{"formula": "Rh₃Co₇", "sg": "P3m1", "case": "(0001)-plane biaxial strain: -1%", "xc": "LDA", "magnetic moment [μB/atom]": 1.18}
{"formula": "Ru₂Si", "sg": "P6₃/mmc", "xc": "GGA-PBE", "magnetic moment [μB/atom]": 0.21}
{"formula": "La₁₆Mn₂Al₁₁", "sg": "P-62m", "xc": "GGA-PBE", "magnetic moment [μB/atom]": 0.22}
{"formula": "Co₉Zn₇Sb₂As₆", "sg": "Fm-3m", "xc": "GGA-PBE", "magnetic moment [μB/atom]": 0.09}
{"formula": "HfMn₆Sn₆", "sg": "P6/mmm", "case": "under biaxial strain of +1.5% in the (0001) plane, other dimensions fixed", "xc": "WC", "magnetic moment [μB/atom]": 1.05}
{"formula": "Sr₂RuNbO₆", "sg": "P4/mmm", "xc": "vdW-DF-C09", "remark": "doubtful", "magnetic moment [μB/atom]": 0.07}
{"formula": "VC", "sg": "P-6m2", "case": "+2% biaxial strain in the (0001) plane", "xc": "WC", "magnetic moment [μB/atom]": 0.33}
{"formula": "CrAl₃O₆", "sg": "R3", "xc": "SCAN", "magnetic moment [μB/atom]": 0.30}
{"formula": "WVSe₄", "sg": "P-6m2", "xc": "r²SCAN", "magnetic moment [μB/atom]": 0.16}
{"formula": "MnFe₂Ni₉", "sg": "Cmmm", "case": "(100)-plane biaxial strain: +1.5%", "xc": "GGA-PBEsol", "magnetic moment [μB/atom]": 1.20}
{"formula": "NaKMnF₄", "sg": "I4mm", "xc": "GGA-PBEsol", "magnetic moment [μB/atom]": 0.71}
{"formula": "CoPt₃AgCd₃", "sg": "P4mm", "case": "at the lattice parameters of CoAu₃AgCd₃", "xc": "r²SCAN", "magnetic moment [μB/atom]": 0.27}
{"formula": "rhombohedral chromium sesquiselenide", "sg": "R-3", "xc": "r²SCAN", "magnetic moment [μB/atom]": 1.20}
{"formula": "LaMnZn₂", "sg": "P4/mmm", "case": "-1% [100] uniaxial strain", "xc": "GGA-PBE", "magnetic moment [μB/atom]": 0.80}
{"formula": "L10 CoPt", "sg": "P4/mmm", "xc": "LAK", "magnetic moment [μB/atom]": 1.23, "experiment": "net moment = 1.2 μB/atom"}
{"formula": "BiFeS3", "sg": "R3m", "case": "at 4 GPa", "xc": "GGA-PBEsol", "remark": "doubtful", "magnetic moment [μB/atom]": 0.34}